Simulation summary

With r2SCAN meta-GGA, we obtain for a (010) slab of copper germanate (CuGeO3) [No. 14] (d_slab = 10.1 Å) (remark: doubtful: two programs disagree under PBEsol) a maximum atom-resolved spin moment of 0.689 Bohr magnetons. Calculations on MgCdZn6O8 [Pm] with r2SCAN meta-GGA yield a lattice parameter a of 5.699 angstrom, a b of 3.273 angstrom and a unit-cell parameter c of 10.55 angstrom. Calculations on the (0001) surface of NiSnO3 [R-3] (9.2 Å film) with HSE06 hybrid DFT yield a calculated VBM–CBM gap of 2.39 eV. With HSE06 hybrid DFT, we obtain for a Li substitutional on Ge (LiGe) in cubic indium germanate (site fraction 1/8) an energy of substitution of 7.73 eV. Calculations on a Na substitutional on Ru (NaRu) in ruthenium(IV) oxide (RuO2) [No. 136] (site fraction 1/8) with LAK (remark: doubtful: it includes the strain energy of another functional's geometry) yield an energy of substitution of 0.63 eV. With r2SCAN meta-GGA, we obtain for an intermetallic CaZnSn(110) slab [No. 216] (d_slab = 9.3 Å) an E_surf of 0.84 J m-2. Calculations on a neutral Al-site vacancy (VAl) (next to 4 Sb) in Al1 As1 Ga1 Sb1 [No. 115] (32-atom host supercell, chemical potentials taken from the elemental phases) with PET-OMat-S (machine-learned potential) yield a defect formation enthalpy ΔHf of 1.97 eV. With vdW-DF2, we obtain for an As substitutional on Bi (AsBi) in Bi1 P1 Sc2 [No. 194] (site fraction 1/8) a density of states N(E) averaged over approximately EF ± 0.4 eV of 0.430 states/eV per atom. Calculations on a neutral Pt-site vacancy (VPt) in SrPtO3 (strontium platinum oxide) [No. 63] (30-atom host supercell, chemical potentials taken from the elemental phases) with TM (remark: doubtful: it includes the strain energy of another functional's geometry) yield a defect formation enthalpy ΔHf of 3.88 eV. Calculations on the (11-20) surface of TaMo2CN2 [P-6m2] (8.7 Å film) with optB88-vdW (remark: doubtful: it includes the strain energy of another functional's geometry) yield an E_surf of 3.08 J m-2. Calculations on Ga substituting for Zn (next to 4 Ta and 8 Zn) in TaZn3 [P4/mmm] (1 in 24) with DFT-LDA yield a density of states N(E) averaged over approximately EF ± 0.4 eV of 0.293 states/eV per atom. With r2SCAN+rVV10, we obtain for a Ru substitutional on Se (RuSe) (site 1 of 2) in ε-indium monoselenide [No. 187] (site fraction 1/16) (remark: doubtful: the run may have ended in a false, metastable or unconverged electronic or spin state) a calculated largest gap near EF of 0.248 eV and a calculated HOMO-LUMO energy gap ΔEHL of 0.000 eV. Measurements on undoped InSe (P-6m2) find a band gap of 1.31 eV (4 K, near-band-edge photoluminescence peak). With HSE06 hybrid DFT, we obtain for LaAu2GaSi (lanthanum gold gallium silicide) [No. 129] a calculated VBM–CBM gap of 0.00 eV. With BLYP, we obtain for a Ga1 I1 O6 Pb1(11-20) slab [No. 149] (d_slab = 7.8 Å) a VBM depth below vacuum of 6.70 eV. Calculations on a Ge substitutional on As (GeAs) in chalcopyrite-ordered Ga2AsSb (site fraction 1/8) with AM05 (remark: doubtful: it includes the strain energy of another functional's geometry) yield an energy of substitution of 0.88 eV. Calculations on an intermetallic IrBi2(001) slab [No. 12] (d_slab = 11.7 Å) with MGGAC yield a density of states N(E) averaged over approximately EF ± 0.2 eV of 0.475 states/eV per atom.